Calculated properties

compound & space group & system & method & remark & result & experimental value \\
\hline
SnNb$_{2}$C MAX phase & - & - & r2SCAN+D4 & - & volume 16 Å³/atom & - \\
L21 TiRu$_{2}$Ge & - & - & rev-vdW-DF2 & - & energy of formation -0.7 eV/atom & - \\
Ge & - & - & vdW-DF2 & - & TO phonon at Γ 239 cm⁻¹; LO phonon at Γ 239 cm⁻¹ & zone-centre TO phonon = 301 cm⁻¹ (300 K), zone-centre LO phonon = 9.02 THz (diamond) \\
LBO (LiB3O5) & Pna21 & - & r2SCAN & - & energy of formation -2.6 eV/atom & formation enthalpy = -1113.7 kcal/mol for Li2B6O10 (polycrystal, 298 K, solution calorimetry) \\
hcp Y & No. 194 & - & HSE06 & - & spin moment of Y 0.41 μB & - \\
FeSb2O4 & P42/mbc & - & r2SCAN+U & the highest polar mode's & TO phonon at Γ 695 cm⁻¹ & - \\
magnesium oxide MgO & - & - & vdW-DF-cx & - & lattice constant a 4.230 Å & a = 4.2 Å (rock salt, powder XRD) \\
zincochromite (Cr$_{2}$ZnO$_{4}$) & - & - & vdW-DF-cx & - & bulk modulus 191 GPa & bulk modulus = 183.1 GPa (spinel) \\
Hg$_{3}$AsS$_{4}$Cl & No. 186 & - & BLYP & it relaxed far from the starting structure & energy of formation -0.1 eV/atom & - \\
Cs2ZnGe3Te8 & P212121 & - & PBEsol & - & volume 35 Å³/atom & volume = 35.86 Å³/atom (293 K, diffraction) \\
EuGe2-type SrGe$_{2}$ & - & structure relaxed at the r²SCAN level & HSE06 with spin-orbit coupling & - & calculated band gap 0.0 eV & - \\
AlB2-type CrB$_{2}$ & - & - & B3LYP & - & volume 8 Å³/atom & volume = 7.82 Å³/atom (diffraction) \\
barium holmium copper oxide BaHo$_{2}$CuO$_{5}$ & No. 62 & - & BLYP & of the electrons alone, at long wavelengths & refractive index 2.50; birefringence 0.538 & - \\
pyrite-type RuS2 & Pa-3 & on the r2SCAN structure & an optimally tuned hybrid with spin-orbit coupling & - & calculated least direct gap 1.38 eV & smallest direct gap = 1.85 eV \\
rocksalt BaO & No. 225 & - & SCAN & - & volume 21 Å³/atom & - \\
ScAlO3 perovskite & Pnma & - & RPBE & - & isotropic shear modulus 109 GPa; isotropic Young's modulus 274 GPa; isotropic Poisson's ratio 0.261; elastic constant C11 398 GPa; elastic constant C12 133 GPa; elastic constant C13 114 GPa & shear modulus = 140 GPa (perovskite, isotropic aggregate value) \\
BaHo2ZnO5 & Pnma & - & BLYP & - & energy of formation -3.0 eV/atom & - \\
calcium zinc nitride CaZn$_{2}$N$_{2}$ & No. 164 & - & r2SCAN+rVV10 & - & cohesive energy 3.63 eV per atom & - \\
SnHf$_{2}$C MAX phase & No. 194 & - & r2SCANh & - & bulk modulus 151 GPa & bulk modulus = 169 GPa (MAX phase) \\
sodium barium copper sulfide NaBa$_{2}$Cu$_{3}$S$_{5}$ & No. 12 & - & rVV10 & - & lattice constant a 16.634 Å; lattice constant b 5.582 Å; lattice constant c 10.439 Å; cell angle β 98.54 degrees & - \\
defect chalcopyrite HgGa2S4 & I-4 & - & PBE & - & calculated band gap 1.6 eV & band gap = 2.79 eV (thiogallate, 300 K, indirect, optical) \\
K$_{2}$CdC$_{4}$N$_{4}$ & No. 227 & - & BEEF-vdW & - & energy of formation -0.1 eV/atom & - \\
PtHg$_{2}$ intermetallic & No. 123 & - & B3LYP & - & volume 24 Å³/atom & volume = 21.33 Å³/atom (diffraction) \\
InSb$_{2}$S$_{4}$Cl & No. 12 & - & PBE0 & - & calculated least direct gap 2.92 eV & band gap = 1.8 eV (UV-vis diffuse reflectance) \\